Computed values

- Ti4AlN3 (space group P63/mmc): PW91 average volume per atom 11.5 Å³/atom [measured: volume = 11.33 Å³/atom (diffraction)]
- Ti2N2Se (space group No. 36): SevenNet-l3i5+D3(BJ) (machine-learned potential) average volume per atom 17.0 Å³/atom
- K2PbSiTe4 (space group No. 12), (001)-plane biaxial strain: +0.75%: DFT (PBE) average volume per atom 34.6 Å³/atom
- ordered Mg0.5Cd0.5Te (space group No. 123), -1% axial strain in the [001] direction: DFT (r2SCAN) average volume per atom 27.2 Å³/atom
- Te (space group No. 221): DFT (PBE) average volume per atom 32.8 Å³/atom [measured: Te (P3221): volume = 33.77 Å³/atom (diffraction)]
- Ni3CuBi2 (space group No. 187): DFT-LDA average volume per atom 15.2 Å³/atom
- SnSi7 (space group Amm2), +2% biaxial strain in the (001) plane: DFT (PBEsol) average volume per atom 22.1 Å³/atom
- ordered Sn0.25Ge0.75 (space group No. 156), (11-20)-plane biaxial strain: +0.5%: DFT (r2SCAN) average volume per atom 26.0 Å³/atom
- Fe3Ga3N4Cl4 (space group No. 44): MACE-MPA-0 (machine-learned potential) average volume per atom 15.2 Å³/atom
- ordered AlAs0.5Sb0.5 (space group No. 160), (0001)-plane biaxial strain: +1.5%: PBE+D3(BJ) average volume per atom 26.6 Å³/atom
- ordered Hf0.5Zr0.5O2 (space group No. 50): DFT (r2SCAN) average volume per atom 11.1 Å³/atom
- YAg2Al3 (space group P6/mmm): DFT-LDA average volume per atom 18.1 Å³/atom
- α-Si3N4 (space group No. 159), (0001)-plane biaxial strain: -2%: PET-MAD-S 1.6 (machine-learned potential) average volume per atom 10.1 Å³/atom [measured: unstrained Si3N4 (P31c): volume = 10.49 Å³/atom (diffraction)]
- MgHfO3 (space group P4mm): SevenNet-0 (machine-learned potential) average volume per atom 14.0 Å³/atom
- Mg4Sn2SiGeO12 (space group R3): MACE-MPA-0 (machine-learned potential) average volume per atom 10.4 Å³/atom
- MgCd2Zn3O6 (space group Cm): DFT (PBEsol) average volume per atom 13.2 Å³/atom
- A15 V3Pb, +1.6% axial strain in the [111] direction: DFT-LDA average volume per atom 14.8 Å³/atom [measured: unstrained V3Pb (Pm-3n): volume = 15.04 Å³/atom (diffraction)]
- Pb2ZnS2Te (space group No. 107), under 3 GPa pressure: DFT (PBE) average volume per atom 27.2 Å³/atom
- B2NP (space group P3m1): rev-vdW-DF2 average volume per atom 10.9 Å³/atom
- MgZn7O8 (space group R3m), -1% biaxial strain in the (10-10) plane: DFT (PBE) average volume per atom 12.2 Å³/atom
- ordered Mg0.5Zn0.5Se (space group No. 123): MS2 average volume per atom 19.4 Å³/atom
- hexagonal Rb3Bi (space group No. 194): PET-MAD-S 1.6 (machine-learned potential) average volume per atom 49.3 Å³/atom
- 10H-ZnS, -2.4% axial strain in the [0001] direction: Stillinger-Weber (force field) average volume per atom 19.7 Å³/atom [measured: unstrained ZnS (10-layer polytype, P63mc): volume = 19.76 Å³/atom (diffraction)]
- CdZn5S4Se2 (space group No. 156): DFT (PBE) average volume per atom 22.2 Å³/atom